Calculated properties

| compound | symmetry | method | remark | result | experimental value |
|---|---|---|---|---|---|
| Cs2SiTe3 | P42/m | HSE | - | computed smallest direct gap 1.85 eV | - |
| Cs₃KLi₂(PO₄)₂ | No. 1 | HSE | - | computed smallest direct gap 6.52 eV | - |
| Be3SiPS2Cl3 | I212121 | HSE | - | computed smallest direct gap 4.35 eV | - |
| Rb3Al11O18 | P-3m1 | HSE | - | computed smallest direct gap 5.21 eV | - |
| BaLu₂O₄ (barium lutetium oxide) | No. 63 | HSE | - | computed smallest direct gap 4.43 eV; bandgap calculated with spin–orbit coupling (SOC) 4.36 eV | - |
| PdAlGe₂Ir₂Te₃ | No. 14 | HSE | - | computed smallest direct gap 0.97 eV | - |
| Y3ScAl4O12 | Pm | HSE | - | computed smallest direct gap 6.71 eV | - |
| PbLu₂UO₈ (lead lutetium uranium oxide) | No. 119 | HSE | - | computed smallest direct gap 1.55 eV; volumetric mass density 10.62 g cm⁻³; energy relative to the most stable decomposition products 108 meV/atom | - |
| BeSiO₃ | No. 72 | HSE | - | computed smallest direct gap 7.70 eV; volumetric mass density 2.66 g cm⁻³; energy relative to the most stable decomposition products 24 meV/atom | - |
| RbPb2BiSe4 | Pmm2 | r²SCAN+rVV10 | - | computed smallest direct gap 0.74 eV | - |
| LiCuSc₂Se₄ (lithium copper scandium selenide) | No. 11 | r²SCAN | - | computed smallest direct gap 1.32 eV; bandgap calculated with spin–orbit coupling (SOC) 1.19 eV | - |
| CsAlGeO₄ | No. 4 | HSE | - | computed smallest direct gap 5.55 eV; bandgap calculated with spin–orbit coupling (SOC) 5.55 eV | - |
| LiIrO2 | R-3m | HSE | - | computed smallest direct gap 3.55 eV; bandgap calculated with spin–orbit coupling (SOC) 3.31 eV | - |
| Sr₂Ca₂Cu(PO₄)₃ | No. 82 | HSE | - | computed smallest direct gap 4.36 eV; bandgap calculated with spin–orbit coupling (SOC) 4.30 eV | - |
| CdBe3S4 | I-42m | HSE | - | computed smallest direct gap 4.10 eV | - |
| Ca₅Bi₂Mg₂TeI₆ | No. 156 | HSE | - | computed smallest direct gap 2.20 eV; bandgap calculated with spin–orbit coupling (SOC) 1.29 eV; volumetric mass density 4.07 g cm⁻³; energy relative to the most stable decomposition products 10 meV/atom | - |
| RbScO2 | P63/mmc | HSE | - | computed smallest direct gap 5.59 eV | - |
| Fe2GeO4 | Fd-3m | HSE | - | computed smallest direct gap 2.18 eV; volumetric mass density 5.53 g cm⁻³ | optical gap = 2.3 eV (spinel, single crystal, approximate, optical absorption edge), density = 5.51 g/cm³ (spinel, X-ray density, natural brunogeierite) |
| Li₃Zn₄SbS₈ | No. 81 | HSE | - | computed smallest direct gap 1.85 eV | - |
| BaSrSF₂ | No. 156 | HSE | - | computed smallest direct gap 3.97 eV | - |
| B₅C₂N₅ | No. 51 | HSE | - | computed smallest direct gap 1.87 eV | - |
| SrCuSb (strontium copper antimonide) | No. 194 | HSE | - | computed smallest direct gap 0.97 eV; bandgap calculated with spin–orbit coupling (SOC) 0.22 eV | - |
| Rb₂NaInAs₂ (rubidium sodium indium arsenide) | No. 72 | HSE | - | computed smallest direct gap 1.40 eV; bandgap calculated with spin–orbit coupling (SOC) 1.28 eV | - |
| PrAlO3 | Pm-3m | HSE | 4f levels left out | computed smallest direct gap 4.76 eV | - |
| CsGa3Te4 | Pbam | HSE | - | computed smallest direct gap 1.47 eV | - |
| SbO(SO₄)F | No. 14 | HSE | - | computed smallest direct gap 3.69 eV | - |
| BaIn₂Se₄ (barium indium selenide) | No. 62 | HSE | - | computed smallest direct gap 1.27 eV; bandgap calculated with spin–orbit coupling (SOC) 1.17 eV | BaIn2Se4 (Fddd): band gap = 2.62 eV (single crystal, 11 K, optical energy gap) |
| Zn₂InNbN₄ (zinc indium niobium nitride) | No. 6 | HSE | - | computed smallest direct gap 1.83 eV; bandgap calculated with spin–orbit coupling (SOC) 1.83 eV | - |
| GeS₂ | No. 88 | HSE | - | computed smallest direct gap 4.01 eV; bandgap calculated with spin–orbit coupling (SOC) 3.92 eV; volumetric mass density 1.64 g cm⁻³; energy relative to the most stable decomposition products 14 meV/atom | GeS2 (amorphous): optical gap = 3.2 eV (298 K, approximate); GeS2 (orthorhombic, Fdd2): density = 2.94 g/cm³ (287 K) |
| A-type Dy₂O₃ | - | HSE | 4f levels left out | computed smallest direct gap 5.95 eV | Dy2O3 (Ia-3): band gap = 5.0 eV |
| Rb₂PdH₄ (rubidium palladium hydride) | No. 136 | HSE | - | computed smallest direct gap 4.33 eV; bandgap calculated with spin–orbit coupling (SOC) 4.29 eV | - |
| SrY₂Se₄ (strontium yttrium selenide) | No. 62 | HSE | - | computed smallest direct gap 2.21 eV; bandgap calculated with spin–orbit coupling (SOC) 2.13 eV | - |